First-principles data

- FeAu9Cu2 in P4/mmm, on the lattice of FePt9Cu2: GGA-PBEsol ⟨dNN⟩ 2.714 angstrom, avg. NN distance at the Au site (12 neighbors) 2.718 angstrom
- Ga2AlN2P in Imm2, no. 44, +1% biaxial strain in (010), no Poisson relaxation: r²SCAN ⟨dNN⟩ 1.998 angstrom, shortest Ga nearest-neighbour distance 1.981 angstrom, first-shell Ga bond distance (max.) 2.046 angstrom
- RbAuF6 in R-3m: HSE (remark: doubtful: two programs disagree under PBEsol) ⟨dNN⟩ 2.045 angstrom, unit cell dimension a 7.896 angstrom, avg. NN distance at the Au site (6 neighbors) 1.903 angstrom
- In4Ga2AlP7 in R3m, +1% uniaxial strain along [1-100], other dimensions held: r²SCAN ⟨dNN⟩ 2.434 angstrom, shortest P nearest-neighbour distance 2.357 angstrom, first-shell P bond distance (max.) 2.566 angstrom
- Eu2Zn7Al in P-4m2, no. 115, [110] axis strained by +2%, remaining dimensions unchanged: GGA-PBEsol ⟨dNN⟩ 2.644 angstrom, shortest Al nearest-neighbour distance 2.562 angstrom, first-shell Al bond distance (max.) 2.562 angstrom
- Ga2Te5 (digallium pentatelluride) in I4/m, no. 87, [001]–[100] shear strain: +3.38%: HSE ⟨dNN⟩ 2.696 angstrom, shortest Ga nearest-neighbour distance 2.644 angstrom, first-shell Ga bond distance (max.) 2.651 angstrom
- Sr4In3Al in Pmm2, no. 25, [100]–[001] shear strain: +2.4%: r²SCAN ⟨dNN⟩ 3.227 angstrom, shortest Al nearest-neighbour distance 2.965 angstrom, first-shell Al bond distance (max.) 2.965 angstrom
- NiS2 (nickel disulfide) in P63mc, no. 186, [11-20] axis strained by -3.6%, remaining dimensions unchanged: r²SCAN+D3(BJ) ⟨dNN⟩ 2.222 angstrom, shortest S nearest-neighbour distance 2.221 angstrom, first-shell S bond distance (max.) 2.241 angstrom
- WRu4 in I4/m, no. 87, lattice parameters set to WAl4 values: r²SCAN ⟨dNN⟩ 2.664 angstrom, avg. NN distance at the Ru site (12 neighbors) 2.792 angstrom
- Co2Pt in C2/m, spins up-down-up-down: GGA-PBEsol ⟨dNN⟩ 2.468 angstrom
- Nb5Se4 in I4/m, no. 87, [001]–[100] shear strain: +2.25%: r²SCAN ⟨dNN⟩ 2.640 angstrom, shortest Nb nearest-neighbour distance 2.613 angstrom, first-shell Nb bond distance (max.) 2.899 angstrom
- MoRuCoAl in Pmmm, no. 47, lattice parameters set to TaRuCoAl values: GGA-PBEsol ⟨dNN⟩ 2.597 angstrom, avg. NN distance at the Mo site (8 neighbors) 2.608 angstrom
- C15 HfNi2 in Fd-3m, no. 227: r²SCAN ⟨dNN⟩ 2.567 angstrom, unit cell dimension a 6.864 angstrom, avg. NN distance at the Ni site (6 neighbors) 2.427 angstrom; vs experiment: a = 6.906 Å (diffraction)
- Ga6AsBi5 in R3, on the lattice of Ga6AsSb5: r²SCAN ⟨dNN⟩ 2.558 angstrom, avg. NN distance at the Bi site (4 neighbors) 2.666 angstrom
- Nb3AlN in Cmcm, on the lattice of Nb3GaN: r²SCAN ⟨dNN⟩ 2.270 angstrom, avg. NN distance at the Al site (8 neighbors) 2.700 angstrom
- Mg2IrZnO6 in R3, no. 146, [11-20]–[0001] shear strain: +4.5%: r²SCAN ⟨dNN⟩ 1.958 angstrom, shortest Ir nearest-neighbour distance 1.924 angstrom, first-shell Ir bond distance (max.) 1.974 angstrom
- hcp Fe in P63/mmc, +3% uniaxial strain along [1-100], other dimensions held: r²SCAN ⟨dNN⟩ 2.391 angstrom, shortest Fe nearest-neighbour distance 2.391 angstrom, first-shell Fe bond distance (max.) 2.489 angstrom
- Np2Te5 in P42/nmc, no. 137, [110] axis strained by +1.5%, remaining dimensions unchanged: GGA-PBEsol ⟨dNN⟩ 3.008 angstrom, shortest Te nearest-neighbour distance 2.915 angstrom, first-shell Te bond distance (max.) 3.400 angstrom
- GaAl3N2P2 in P3m1, +1.5% biaxial strain in the (11-20) plane, other dimensions held: r²SCAN ⟨dNN⟩ 2.079 angstrom, shortest Al nearest-neighbour distance 1.910 angstrom, first-shell Al bond distance (max.) 2.382 angstrom
- HfVO4 in I-4m2, no. 119, lattice parameters set to HfSnO4 values: r²SCAN ⟨dNN⟩ 2.032 angstrom, avg. NN distance at the V site (6 neighbors) 2.027 angstrom
- Ge2Hg2STe3 in P4/mmm, no. 123, lattice parameters set to Ge2Sn2STe3 values: r²SCAN ⟨dNN⟩ 2.712 angstrom, avg. NN distance at the Hg site (6 neighbors) 3.028 angstrom
- YAu2Ga2 in P4/nmm, no. 129, lattice parameters set to YCu2Ga2 values: GGA-PBEsol ⟨dNN⟩ 2.513 angstrom, mean first-shell distance at the Au site 2.421 angstrom
- Cd6Zn2Se5Te3 in P3m1, no. 156, [0001]–[1-100] shear strain: +2.25%: HSE ⟨dNN⟩ 2.632 angstrom, shortest Se nearest-neighbour distance 2.469 angstrom, first-shell Se bond distance (max.) 2.675 angstrom
- TiMn2Se6 in P-3m1, no. 164, lattice parameters set to TiMn2S6 values: rev-vdW-DF2 ⟨dNN⟩ 2.435 angstrom, avg. NN distance at the Se site (3 neighbors) 2.435 angstrom
- Ru3Ni2Co2 in R-3m, on the lattice of Ru3Rh2Co2: GGA-PBEsol ⟨dNN⟩ 2.566 angstrom, avg. NN distance at the Ni site (12 neighbors) 2.585 angstrom
- δ-Al3Ni2 in P-3m1, no. 164, [1-100]–[0001] shear strain: +2.25%: r²SCAN ⟨dNN⟩ 2.416 angstrom, shortest Ni nearest-neighbour distance 2.413 angstrom, first-shell Ni bond distance (max.) 2.724 angstrom
- InScAl2N4 in I-4m2, no. 119, lattice parameters set to YScAl2N4 values: HSE ⟨dNN⟩ 2.034 angstrom, avg. NN distance at the In site (6 neighbors) 2.273 angstrom
- Hf3TiCu6 in Amm2, no. 38, lattice parameters set to Hf3TiPt6 values: r²SCAN ⟨dNN⟩ 2.762 angstrom, avg. NN distance at the Cu site (10 neighbors) 2.834 angstrom
- Y2Hg2In in P4/mbm, no. 127, -4.5% biaxial strain in (100), no Poisson relaxation: r²SCAN ⟨dNN⟩ 2.894 angstrom, shortest In nearest-neighbour distance 2.967 angstrom, first-shell In bond distance (max.) 3.109 angstrom
- Nb3B4 in Immm, no. 71, [010]–[100] shear strain: +1.5%: r²SCAN ⟨dNN⟩ 2.069 angstrom, shortest B nearest-neighbour distance 1.811 angstrom, first-shell B bond distance (max.) 1.841 angstrom
- NdMgPO in R-3m, +1.6% biaxial strain in the (11-20) plane, other dimensions held: GGA-PBEsol ⟨dNN⟩ 2.396 angstrom, shortest Mg nearest-neighbour distance 2.493 angstrom, first-shell Mg bond distance (max.) 3.035 angstrom
- GaBiTa2O8 in Cm, no. 8, lattice parameters set to InGaTa2O8 values: HSE ⟨dNN⟩ 1.920 angstrom, avg. NN distance at the Bi site (6 neighbors) 2.268 angstrom